First-principles data

We ran PBEsol on indium(III) tungstate (P2₁3) and found that its volume per atom is 20 Å^3/atom. As measured, In2W3O12 (Pbcn) has a volume of 18.38 Å³/atom (diffraction).